Simulation summary

distrontium silicate in Fddd was studied in rigid-ion Morse (force field), where its lowest optical phonon frequency at Γ (imaginary shown as negative) equals 52.66 1/cm.
Within PET-OMAD-S (machine-learned potential), tungsten dinitride in Fd-3m is found to have an average volume per atom of 26 Å³ per atom. In experiments on WN2 (R-3m), the volume is 13.18 Å³/atom (diffraction).
Within MACE-MPA-0 (machine-learned potential), TiPdAg2 in Pmmn is found to have an average volume per atom of 17 Å³ per atom.
KYSSe in R3m was studied in PBEsol, where its average volume per atom equals 27 Å³ per atom.
ordered Ba0.5Sr0.5Te in P4/mmm (uniaxially strained by -2% along [001]) was studied in r2SCAN, where its calculated bandgap equals 2.0 eV.
cubic Hf3N4 in I-43d (-1.5% uniaxial strain along [110]) was studied in r2SCAN, where its ΔE vs. the undeformed cell equals 2.402 meV atom⁻¹ and its stress along the uniaxial loading direction (positive for tension) equals -5.003 GPa.
α-PbBiVO5 (at 2.5 gigapascals) was studied in PBEsol, where its calculated minimum direct band gap equals 2.753 eV.
Within sX-LDA, lithium hexafluoroplumbate(IV) in P-31m is found to have a calculated minimum direct band gap of 6.290 eV.
Within r2SCAN, RbKPdBr4 in Pmmm (strained +2.25% in shear between [001] and [100]) is found to have a static dielectric constant of 5.
Within PET-MAD-S 1.6+D3(BJ) (machine-learned potential), SrPdF6 in R-3m is found to have a ΔEf of -2.6 eV atom⁻¹.
Within r2SCAN, La4Sc in I4/m is found to have a lattice parameter a of 8.178 angstrom, a c-axis lattice parameter of 5.115 angstrom, a density ρ of 5.830 g/cm3 and an average nearest-neighbor distance of 3.566 angstrom.
AgHg2AlTe4 in I-42m was studied in PBEsol, where its ΔEf equals -0.2 eV atom⁻¹.
Within r2SCAN+SOC, CrMoSi4C6 in P3m1 is found to have a magnetization M of 0.2 Bohr magnetons per atom.
Cs2HgPo2 in C2/m (uniaxially strained by +1% along [001]) was studied in PET-MAD-S 1.6 (machine-learned potential), where its ΔE vs. the undeformed cell equals 0.499 meV atom⁻¹ and its stress along the uniaxial loading direction (positive for tension) equals 0.106 GPa.
Within r2SCAN+D3(BJ)-ATM, cesium hexafluoroaurate(V) in R-3 (biaxially strained by -3% in the (10-10) plane) is found to have a lowest optical phonon frequency at Γ (imaginary shown as negative) of 67.99 1/cm, a mean clamped-ion dielectric constant of 2.555 and a long-wavelength index of refraction (isotropic average) of 1.599.
YMg3Pt4Sb4 in P-43m was studied in TPSS (remark: doubtful: it includes the strain energy of another functional's geometry), where its mixing energy relative to MgPtSb and YPtSb in the F-43m structure equals 18.86 meV atom⁻¹.